{"compound": "NbV", "space_group": "Pm-3m, #221", "system": "cell parameters taken from NbW", "method": "rVV10", "computed bandgap energy [eV]": 0.0}
{"compound": "CoZnTe2", "space_group": "P-4m2", "system": "+3% biaxial strain in the (001) plane", "method": "PBEsol", "highest Γ-point phonon frequency of the simulation cell [cm^-1]": 236.1, "largest local spin magnetic moment μ_spin [μB]": 1.668, "elastic strain energy [meV atom⁻¹]": 8.007, "direction-averaged in-plane stress σip (positive for tension) [GPa]": 1.639}
{"compound": "GaAlN2", "space_group": "P3m1, #156", "method": "vdW-DF2", "directional harmonic mean hole mass ⟨1/mh*⟩⁻¹ [m_e]": 0.672}
{"compound": "BaAl4Si3", "space_group": "P4/mmm, #123", "system": "cell parameters taken from BaMg4Si3", "method": "LDA", "mean density of states in a window of roughly ±0.2 eV centred on EF [states/eV per atom]": 0.363}
{"compound": "bcc tantalum", "measured": "volume = 18.01 Å³/atom (diffraction)", "method": "EAM (force field)", "average volume per atom [Å^3/atom]": 18}
{"compound": "Sn2CGe", "space_group": "P3m1", "method": "MACE-MPA-0 (machine-learned potential)", "average volume per atom [Å^3/atom]": 22}
{"compound": "Sc2AlGaP4", "space_group": "P3m1, #156", "method": "PBE", "effective mass of electrons [m_e]": 1.94}
{"compound": "Na2CrGeO5", "space_group": "P21212, #18", "method": "r2SCAN", "largest local spin magnetic moment μ_spin [μB]": 2.010}
{"compound": "Ba2ZrTiO6", "space_group": "P4/mmm", "system": "at 8 GPa", "method": "HSE03", "computed minimum vertical band gap [eV]": 3.759}
{"compound": "TiNbO4", "space_group": "P21", "method": "HSE03", "computed bandgap energy [eV]": 0.0}
{"compound": "WSSe", "space_group": "R3m", "system": "-0.75% biaxial strain in the (0001) plane", "measured": "WSSe (R3m): optical gap = 1.77 eV (film, 1 layer, 295 K, micro-photoluminescence peak)", "method": "SCAN", "computed bandgap energy [eV]": 1.0}
{"compound": "antimony trisulfide", "system": "nanosheet", "method": "LDA", "ionization energy [eV]": 5.6}
{"compound": "CdHg3S2Te2", "space_group": "Cmm2", "method": "SevenNet-0 (machine-learned potential)", "ΔEf [eV atom⁻¹]": -0.2}
{"compound": "AgZn3", "space_group": "P-6m2, #187", "measured": "Ag0.25Zn0.75 (alloy, P63/mmc): band gap = 0 eV (a metal, no gap)", "method": "PBE+D4", "computed bandgap energy [eV]": 0.0}
{"compound": "ZrBrCl", "space_group": "P4/nmm", "method": "PET-OMat-S (machine-learned potential)", "frequency of the lowest Γ-point optical mode (negative values denote imaginary frequencies) [cm^-1]": 102.7}
{"compound": "Te2V2O9", "space_group": "Fdd2, #43", "system": "biaxial ε∥ = -1%, (001) plane", "method": "PET-MAD-S 1.6 (machine-learned potential)", "elastic strain energy [meV atom⁻¹]": 0.652, "direction-averaged in-plane stress σip (positive for tension) [GPa]": -0.837}
{"compound": "ZnCdSSe", "space_group": "Pm, #6", "system": "uniaxial [010] strain of +1%", "measured": "Cd0.5Zn0.5S0.5Se0.5 (wurtzite, P63mc): band gap = 2.43 eV (film, 300 K, optical transmission)", "method": "PBEsol", "computed bandgap energy [eV]": 0.8}
{"compound": "TaMoGeSi3", "space_group": "Amm2, #38", "method": "BLYP", "computed bandgap energy [eV]": 0.0}
{"compound": "AlPAs2", "space_group": "P-3m1, #164", "system": "cell parameters taken from AlBAs2", "method": "rVV10", "mean density of states in a window of roughly ±0.2 eV centred on EF [states/eV per atom]": 0.397}
{"compound": "Mg3ZnS4", "space_group": "C2/m, #12", "system": "under biaxial strain of +2.4% in the (010) plane, other dimensions fixed", "method": "PBEsol", "computed minimum vertical band gap [eV]": 1.776}
{"compound": "W2GeSi3", "space_group": "I41md, #109", "system": "uniaxial [001] strain of -1%", "method": "MACE-MPA-0 (machine-learned potential)", "average volume per atom [Å^3/atom]": 14}
{"compound": "trigonal Te", "space_group": "P3121", "system": "-1% biaxial strain in the (0001) plane", "measured": "unstrained Te (P3121): volume = 33.99 Å³/atom (diffraction)", "method": "r²SCAN+D4", "average volume per atom [Å^3/atom]": 34}
{"compound": "MnFe3", "space_group": "Cmmm, #65", "method": "PBE", "remark": "doubtful", "ΔEf [eV atom⁻¹]": 0.1}
{"compound": "PdSi2", "space_group": "I4/mcm, #140", "method": "SevenNet-0 (machine-learned potential)", "average volume per atom [Å^3/atom]": 15}
{"compound": "TiSiN2O", "space_group": "Cc, #9", "system": "uniaxial [001] strain of -0.5%", "method": "PBEsol", "frequency of the lowest Γ-point optical mode (negative values denote imaginary frequencies) [cm^-1]": 145.5}
{"compound": "Ti3Mo3Al2C4", "space_group": "P3m1, #156", "system": "10 GPa", "method": "r2SCAN", "cell length a [Å]": 2.988, "c-axis length [Å]": 18.37, "ρ [g/cm3]": 6.238, "mean nearest-neighbor separation [Å]": 2.193, "shortest C–neighbor distance in the first coordination shell [Å]": 2.051, "longest C bond length in the first coordination shell [Å]": 2.193}
{"compound": "Mn2SbAs", "space_group": "P-6m2, #187", "method": "PBE", "ρ [g/cm3]": 7.018, "mean nearest-neighbor separation [Å]": 2.605, "cell length a [Å]": 3.847, "c-axis length [Å]": 5.659, "As-site bond length averaged over the 6 nearest neighbours [Å]": 2.576}
{"compound": "Hg5STe4", "space_group": "I4/mmm", "method": "PET-MAD-S 1.6 (machine-learned potential)", "frequency of the lowest Γ-point optical mode (negative values denote imaginary frequencies) [cm^-1]": -31.47}
{"compound": "MgZn7S6Se2", "space_group": "P3m1", "method": "PBEsol", "effective mass of electrons [m_e]": 0.16}
{"compound": "CaGaAl2As", "space_group": "P3m1, #156", "system": "uniaxial [0001] strain of -2%", "method": "PET-OMAD-S (machine-learned potential)", "elastic strain energy [meV atom⁻¹]": 1.615, "uniaxial stress σ (positive in tension) [GPa]": -1.195}
{"compound": "Zn5S3Se2", "space_group": "Cm, #8", "method": "PBE", "effective mass of electrons [m_e]": 0.13}
{"compound": "TaNbN2", "space_group": "C2/m", "system": "at 3 GPa", "method": "rSCAN", "mean density of states in a window of roughly ±0.2 eV centred on EF [states/eV per atom]": 0.299}